First-principles data

the (110) CoCuAl surface (F-43m) (9.7 Å thick layer) was studied in PBEsol, where its surface formation energy equals 1.4 J/m2.
Within PET-OMAD-S (machine-learned potential), a substitutional cadmium impurity at the antimony site (CdSb) in a sheet of ScGe2SbSe5 (1 of 4 replaced) is found to have a substitutional energy of -0.7 eV.
Within LDA, orthorhombic nickel germanide is found to have a unit-cell parameter a of 5.236 Å, a b-axis lattice constant of 3.429 Å, a cell parameter along the c axis of 5.673 Å, a crystallographic density Dx of 8.565 g cm⁻³, a mean nearest-neighbor separation of 2.298 Å and a shortest interatomic distance of 2.298 Å. Measurements on it find a = 5.381, b = 3.428, c = 5.811 Å (on the paper's own axes).
Within PBE+D3(BJ), a sheet of InSbSeTe2 (R3m) (2-layer) (remark: doubtful) is found to have an ionisation energy of 5.3 eV.
Hf3Si3N8 (R3) was studied in PBEsol, where its second-order elastic constant C33 equals 374.2 GPa, its second-order elastic constant C44 equals 71.93 GPa, its Poisson's ratio (Voigt–Reuss–Hill average) equals 0.301, its longitudinal acoustic velocity (polycrystalline average) equals 5.840 km/s, its aggregate shear-wave velocity VS equals 3.118 km/s and its ΘD (elastic) equals 459.0 K.
Within PBE, iron monoboride (FeB) (Cmcm) is found to have a density of electronic states g(E) within roughly 0.2 eV on either side of the Fermi level of 0.781 states/eV per atom, an average Fermi velocity of 2.606 10⁵ m/s, a spin polarisation in the vicinity of the Fermi level of -50.98 % and a maximum local spin moment of 1.234 μ_B. When FeB (Pnma) is measured, the ordered moment is 1.1 μB (for Fe, 4 K, magnetisation).
Within PBEsol, a (100) film of MnFeB2 (slab thickness of about 7 Å, indexed in the ordered cell, Fe atoms nearest the surface replaced with V) is found to have a density of electronic states g(E) within roughly 0.2 eV on either side of the Fermi level of 0.689 states/eV per atom, a spin polarisation in the vicinity of the Fermi level of 6.00 % and a maximum local spin moment of 2.454 μ_B.
Within PBE, a neutral oxygen vacancy defect (Va_{O}) (site 4 of 5) in NbVO5 (Cc) (28-atom supercell) (remark: doubtful) is found to have a maximum local spin moment of 0.795 μ_B.
the (010) WSiGe surface (Pmmn) (16.1 Å thick layer) was studied in r2SCAN, where its work function φ equals 4.6 eV.
Within PBEsol, a neutral oxygen vacancy defect (VO) in CuBiOTe (P4/nmm) (32-atom supercell) is found to have an average outward relaxation of the first-neighbor shell around the defect of -0.027 Å and a maximum change in position of a host atom of 0.155 Å.
Within optB86b-vdW, a sheet of Si4H (F-terminated in place of the outermost H) is found to have a calculated band-gap energy of 0.9 eV.
the (110) diamond cubic tin surface (6.9 Å slab, dangling bonds saturated with H) was studied in PBEsol, where its z_max − z_min of the non-H nuclei in the slab equals 4.514 Å and its shortest distance between non-H atoms equals 2.804 Å.
HfTiSi8C10 (Cm) was studied in revPBE (remark: doubtful: it includes the strain energy of another functional's geometry), where its TiSi4C5–HfSi4C5 mixing energy (Imm2 endmembers as reference) equals 0.202 meV per atom.
the (11-20) ordered Si0.5Ge0.25Sn0.25 surface (P3m1) (4.1 Å slab, dangling bonds saturated with H) was studied in LDA, where its calculated band-gap energy equals 2.6 eV.
the (100) LiFeP surface (P4/nmm) (7.4 Å thick layer) was studied in PET-OMat-S (machine-learned potential), where its surface formation energy equals 1.5 J/m2.
Within LDA, a neutral sulfur vacancy defect (VS) in zinc-blende ZnS (Zn-rich limit, 32-atom supercell) (remark: doubtful: it includes the strain energy of another functional's geometry) is found to have a formation energy of 2.7 eV.
Within r2SCAN, In3Al2As2Sb3 (Imm2) is found to have a calculated largest gap near EF of 0.301 eV and a calculated highest occupied to lowest unoccupied eigenvalue gap of 0.301 eV.
Within PBEsol, the (010) CuAl3 surface (C2/m) (8.4 Å thick layer) is found to have a work function φ of 4.1 eV.
Within PBE, a neutral niobium vacancy defect (VNb) in ordered Ta0.5Nb0.5C (P3m1) (36-atom supercell) is found to have an average outward relaxation of the first-neighbor shell around the defect of 0.035 Å and a maximum change in position of a host atom of 0.076 Å.
NbMoSSe3 (P3m1) was studied in optB88-vdW, where its density of electronic states g(E) within roughly 0.4 eV on either side of the Fermi level equals 0.393 states/eV per atom.
A sheet of In4TeSeS2 (Pm) (1 ML) was studied in rev-vdW-DF2, where its orientationally averaged effective hole mass (harmonic average) equals 0.239 mₑ.
Within optB86b-vdW, the (010) Cd3S2Se surface (Imm2) (12.6 Å thick layer) is found to have an ionisation energy of 5.9 eV.
A sheet of WSSe (P-3m1) (3-layer) was studied in RPBE (remark: doubtful), where its ionisation energy equals 4.4 eV.
A sheet of Nb4FeSe8 (C2/m) (1 ML) was studied in LDA, where its work function φ equals 5.7 eV.